crystal  space group  system  theory  result  experiment
M'-YTaO4  P2/c  -  DD-r²SCANH  calculated smallest direct gap 7.070 eV  YTaO4 (C2/c): optical gap 5.0 eV (single crystal, absorption edge from Tauc plots of polarized transmittance)
Ca2 Ga1 Pd2 Sn3  Cm, No. 8  under 0.5 GPa  HSE06  calculated E$_{gap}$ 0.00 eV  -